Sc$_6$AlN$_7$ [Immm], (001) in-plane biaxial strain of -0.8% by r2SCAN (remark: without LO-TO splitting) -> highest zone-center phonon frequency 722 cm⁻¹
WAlO$_4$ [C2/m], (010) in-plane biaxial strain of -1% by r2SCAN (remark: without LO-TO splitting) -> highest zone-center phonon frequency 918 cm⁻¹
LaPd2Au4 [I4/mmm] by PET-MAD-S 1.6 (machine-learned potential) (remark: without LO-TO splitting) -> highest zone-center phonon frequency 207 cm⁻¹
CdBe$_2$S$_2$Se [Imm2], +1.6% [100] uniaxial strain, lateral dimensions fixed by r2SCAN (remark: without LO-TO splitting) -> highest zone-center phonon frequency 552 cm⁻¹
B$_5$Bi$_2$As$_2$Sb [R3m] by r2SCAN (remark: without LO-TO splitting) -> highest zone-center phonon frequency 666 cm⁻¹
YInSe$_2$ [R3m] by PET-OMat-S (machine-learned potential) (remark: without LO-TO splitting) -> highest zone-center phonon frequency 189 cm⁻¹
Sc$_2$Co$_3$Ir [R$\bar{3}$m] by PBEsol (remark: without LO-TO splitting) -> highest zone-center phonon frequency 318 cm⁻¹
Te4As3PI4 [P3m1], +2.4% uniaxial strain along [1-100], other dimensions held by r²SCAN+D3(BJ) (remark: without LO-TO splitting) -> highest zone-center phonon frequency 254 cm⁻¹
Sc$_2$HfSe$_4$ [Cmmm], lattice fixed to that of Sc$_2$HfS$_4$ by PBEsol (remark: without LO-TO splitting) -> highest zone-center phonon frequency 348 cm⁻¹
chalcopyrite ZnGeAs$_2$, (001) in-plane biaxial strain of +2.4% by r2SCAN (remark: without LO-TO splitting) -> highest zone-center phonon frequency 264 cm⁻¹ [lab value: unstrained ZnGeAs2 (I-42d): highest zone-centre phonon 276 cm⁻¹ (room-temperature micro-Raman)]
AgNO3 [R-3c] by r2SCAN (remark: without LO-TO splitting) -> highest zone-center phonon frequency 1325 cm⁻¹
Cd$_3$Hg$_3$Se$_5$Te [P3m1] by PET-OMat-S (machine-learned potential) (remark: without LO-TO splitting) -> highest zone-center phonon frequency 173 cm⁻¹
Cd$_6$S$_5$Se [C222] by PBEsol (remark: without LO-TO splitting) -> highest zone-center phonon frequency 285 cm⁻¹
YScV2O8 [I-4] by r²SCAN+D3(BJ)-ATM (remark: without LO-TO splitting) -> highest zone-center phonon frequency 845 cm⁻¹
Ru$_4$NiPd$_3$P$_4$ [P$\bar{4}$3m] by SevenNet-0 (machine-learned potential) (remark: without LO-TO splitting) -> highest zone-center phonon frequency 347 cm⁻¹
Hg2Zn4S3Se3 [P3m1], -1% uniaxial strain along [0001] by PBEsol (remark: without LO-TO splitting) -> highest zone-center phonon frequency 331 cm⁻¹
Cu$_8$Al [I4/mmm] by GFN1-xTB (tight binding) (remark: without LO-TO splitting) -> highest zone-center phonon frequency 163 cm⁻¹
TlHBr [Immm] by r2SCAN (remark: without LO-TO splitting) -> highest zone-center phonon frequency 4382 cm⁻¹
CaZnSe$_2$ [R$\bar{3}$m] by WC (remark: without LO-TO splitting) -> highest zone-center phonon frequency 220 cm⁻¹
SrSi2-type BaSi$_2$, (111) in-plane biaxial strain of +2% by r2SCAN (remark: without LO-TO splitting) -> highest zone-center phonon frequency 341 cm⁻¹ [lab value: BaSi2 (orthorhombic, Pnma): highest zone-centre phonon 486 cm⁻¹ (film, Raman microscopy)]
TaW$_2$Mo$_3$ [P4/mmm] by PET-MAD-S 1.6 (machine-learned potential) (remark: without LO-TO splitting) -> highest zone-center phonon frequency 238 cm⁻¹
Ir6Zn3Al2Ga [Immm], +2.4% shear strain between [001] and [010] by PBEsol (remark: without LO-TO splitting) -> highest zone-center phonon frequency 344 cm⁻¹
monoclinic Ag$_2$CO$_3$, (010) in-plane biaxial strain of -1.5% by HSE06 (remark: doubtful: it relaxed to a cell whose proportions differ from the given one's by over 8%; without LO-TO splitting) -> highest zone-center phonon frequency 1562 cm⁻¹
Mn$_3$Pb [Cmcm] by SevenNet-0 (machine-learned potential) (remark: without LO-TO splitting) -> highest zone-center phonon frequency 193 cm⁻¹